{"formula": "TiNbRu2", "sg": "P4/mmm", "xc": "DFT-LDA", "mean atomic volume [Å³/atom]": 14.5}
{"formula": "niobium tantalum carbide (Nb2TaC3)", "sg": "P-3m1", "case": "at the lattice parameters of Hf2TaC3", "xc": "PBE+SOC", "electronic density of states near the Fermi level (within about 0.2 eV) [states/eV per atom]": 0.350}
{"formula": "Al2PSb", "sg": "P3m1", "case": "at 0.5 GPa", "xc": "GGA-PBE", "remark": "doubtful: the gap is so narrow that the bands may be inverted", "me* [m_0]": 0.17}
{"formula": "α-titanium", "case": "-0.8% biaxial strain parallel to (0001)", "xc": "GGA-PBEsol", "electron-phonon resistivity at 300 K [μΩ cm]": 45.7, "experiment": "unstrained Ti (P63/mmc): resistivity = 42 μΩ cm (293 K, handbook value)"}
{"formula": "calcium lead telluride (CaPb3Te4)", "sg": "Pm-3m", "xc": "GGA-PBEsol", "transverse wave speed cT in a polycrystalline solid [km/s]": 1.824, "Debye temperature from elastic wave velocities [K]": 188.2}
{"formula": "AlB2-type NbB2", "sg": "P6/mmm", "xc": "r2SCAN meta-GGA", "resistivity–mean free path product in the basal plane [10⁻¹⁶ Ω m²]": 6.123, "ρλ product along [001] [10⁻¹⁶ Ω m²]": 5.845}
{"formula": "TiSiC2", "sg": "R3m", "case": "uniaxially strained by -1% along [1-100]", "xc": "GGA-PBEsol", "polycrystalline longitudinal elastic wave velocity vl [km/s]": 8.736, "transverse wave speed cT in a polycrystalline solid [km/s]": 4.121, "Debye temperature from elastic wave velocities [K]": 611.4}
{"formula": "magnesium mercury sulfide (MgHgS2)", "sg": "P-4m2", "case": "+2% equibiaxial strain in (001), other strain components zero", "xc": "HSE06 hybrid DFT", "calculated band gap Eg [eV]": 1.99}
{"formula": "AlB2-type zirconium diboride", "xc": "GGA-PBE", "mean atomic volume [Å³/atom]": 10.3, "experiment": "volume = 10.18 Å³/atom (diffraction)"}
{"formula": "tungsten phosphide", "sg": "P-6m2", "xc": "GGA-PBEsol", "mean atomic volume [Å³/atom]": 14.3, "experiment": "WP (Pnma): volume = 14.39 Å³/atom (diffraction)"}
{"formula": "fcc platinum", "case": "ε = -2.4% along [110], all other strain components zero", "xc": "PW91", "electronic density of states near the Fermi level (within about 0.2 eV) [states/eV per atom]": 1.823, "average band velocity magnitude at EF [10⁵ m/s]": 4.162, "strain energy Es [meV per atom]": 9.425, "uniaxial stress (+ tensile, − compressive) [GPa]": -9.092}
{"formula": "w-boron nitride", "xc": "PET-OMat-S (machine-learned potential)", "remark": "without LO-TO splitting", "highest phonon wavenumber at q = 0 (without LO–TO splitting) [cm-1]": 1111, "experiment": "BN (hexagonal, AA' stacking, P63/mmc): highest zone-centre phonon = 1367 cm⁻¹ (infrared spectroscopy)"}